At the WC level, CdZnAl4O8 (F-43m) (at 20 GPa) shows a mean electron mass of 0.37 m_e.
Measurements on Sr2RuO4 (I4/mmm) find a volume of 13.60 Å³/atom (diffraction). At the MACE-MPA-0 (machine-learned potential) level, layered perovskite Sr2RuO4 shows a volume of 14.1 Å³/atom.
According to GLLB-SC, ordered Ge0.25Si0.75O2 (C2, no. 5) (uniaxial ε_[010] = +2.4%, ε⊥ = 0) has a theoretical band gap of 8.27 eV.
At the DFT (PBE) level, SnSi2Ge3 (I-4m2) (+3% biaxial strain in the (001) plane) shows a theoretical band gap of 0.00 eV.
At the DFT (PBEsol) level, Ba3SrNb2O9 (P6_3/mmc, no. 194) (uniaxial [1-100] strain of +1.5%) shows a theoretical smallest direct gap of 3.406 eV.
At the DFT (PBE) level, K4Cd2CS2 (P4/mmm) shows a density of 3.037 g/cm³, a mean distance to the nearest neighbour of 2.888 Å, a lattice constant a of 4.983 Å, a lattice constant c of 10.07 Å and a mean distance from the K site to its 5 nearest neighbours of 3.144 Å.
According to DFT (PBEsol), Hf3ZrCP3 (Amm2) has a density of states within about 0.2 eV of the Fermi level of 0.342 states/eV per atom.
At the WC level, Hg6S5Se (P3m1) shows an energy of formation of -0.20 eV/atom.
At the DFT (r2SCAN) level, Sc5InN6 (P2/m) (+2.4% biaxial strain in the (001) plane, other dimensions held) shows a hole mass (harmonic mean over directions) of 0.476 m_e, an energy relative to the unstrained cell of 20.99 meV/atom and a mean in-plane stress, positive in tension of 11.47 GPa.
According to DFT (PBE), BaRh2P2 (I4/mmm, no. 139) has a volume of 20.0 Å³/atom.
According to DFT (PBE), HoVPd (P-62m, no. 189) has a volume of 19.6 Å³/atom.
According to DFT (PBEsol), In2Al2PSb3 (P3m1, no. 156) has a volume of 29.5 Å³/atom.
At the SevenNet-l3i5 (machine-learned potential) level, ordered PtSi0.25Ge0.75 (Pm, no. 6) shows an energy of formation of -0.54 eV/atom.
At the DFT (PBE) level, zinc-blende CdTe (F-43m) (+2% biaxial strain in the (111) plane, other dimensions held) (remark: doubtful) shows an energy relative to the unstrained cell of 6.378 meV/atom.
At the DFT (PBEsol) level, Ti2CrCN2 (P-3m1, no. 164) (-2.25% isotropic strain within the (11-20) plane) shows a lattice constant a of 2.949 Å, a lattice constant c of 6.973 Å, a density of 5.832 g/cm³, a mean distance to the nearest neighbour of 2.037 Å, a shortest distance from N to its first shell of neighbours of 2.006 Å and a longest distance from N to its first shell of neighbours of 2.103 Å.
At the DFT (PBE) level, Re2MoO9 (P4/mmm, no. 123) (+1.2% isotropic strain within the (001) plane) (remark: doubtful) shows a density of states within about 0.4 eV of the Fermi level of 0.180 states/eV per atom and an energy relative to the unstrained cell of 7.068 meV/atom.